{"compound": "chalcopyrite ZnSnAs2", "space_group": "I-42d", "method": "DFT-LDA", "remark": "without LO-TO splitting", "highest zone-center phonon frequency [cm-1]": 252}
{"compound": "Cd2Pb2SeS3", "space_group": "C2", "method": "HSE", "calculated smallest direct gap [eV]": 1.981}
{"compound": "K2CaH3F", "space_group": "Immm, #71", "system": "-1% biaxial strain in the (001) plane", "method": "HSE", "lattice constant a [Å]": 4.363, "lattice constant b [Å]": 4.380, "lattice constant c [Å]": 14.15, "density [g/cm³]": 1.722, "mean distance to the nearest neighbour [Å]": 2.359, "shortest distance from H to its first shell of neighbours [Å]": 2.182}
{"compound": "NiIn2", "space_group": "P4/mmm, #123", "method": "PET-OMat-S (machine-learned potential)", "bulk modulus [GPa]": 74}
{"compound": "ordered In0.25Ga0.75As", "space_group": "Pmm2, #25", "system": "+1% biaxial strain in the (010) plane", "method": "HSE", "lowest optical phonon at the zone centre (negative if imaginary) [cm⁻¹]": 60.81}
{"compound": "GaAl2BAs4", "space_group": "P3m1", "method": "HSE", "calculated band gap [eV]": 0.71}
{"compound": "2H-gold", "system": "+1% uniaxial strain along [11-20], other dimensions held", "method": "SevenNet-0 (machine-learned potential)", "energy relative to the unstrained cell [meV/atom]": 0.811, "uniaxial stress, positive in tension [GPa]": 1.404}
{"compound": "In2AsN", "space_group": "P4/mmm, #123", "method": "rev-vdW-DF2", "calculated band gap [eV]": 0.00}
{"compound": "KCd2InTe4", "space_group": "I-42m", "method": "HSE", "calculated band gap [eV]": 1.44}
{"compound": "SrAgAs", "space_group": "P63/mmc, #194", "method": "DFT-LDA", "volume [Å³/atom]": 23.3, "expt.": "volume 24.55 Å³/atom (diffraction)"}
{"compound": "Ba3ZrSn2O9", "space_group": "P-3m1, #164", "method": "PET-MAD-S 1.6 (machine-learned potential)", "bulk modulus [GPa]": 155}
{"compound": "CsRbGeCl4", "space_group": "I4mm, #107", "system": "+1% uniaxial strain along [110]", "method": "HSE", "calculated smallest direct gap [eV]": 2.321, "energy relative to the unstrained cell [meV/atom]": 0.231, "uniaxial stress, positive in tension [GPa]": 0.217}